Computed values

1. δ′-NbN (P63/mmc), (10-10) surface, 10.3 Å film: DFT-PBEsol (remark: doubtful: it includes the strain energy of another functional's geometry) surface energy per unit area 2.75 J/m2
2. CdSn$_{2}$SeTe$_{2}$ (P2$_{1}$/m, monoclinic), (010) facet, thickness t = 4.4 Å: DFT-PBE surface energy per unit area 0.09 J/m2
3. alpha-Ti, (0001) facet, thickness t = 20.9 Å: DFT-PBEsol calculated bandgap 0.00 eV [expt.: bulk Ti (P63/mmc): band gap = 0 eV (a metal, no gap)]
4. Cd$_{3}$Se$_{2}$S (Cmc2$_{1}$, orthorhombic): GLLB-SC conduction-band effective mass 0.12 m_0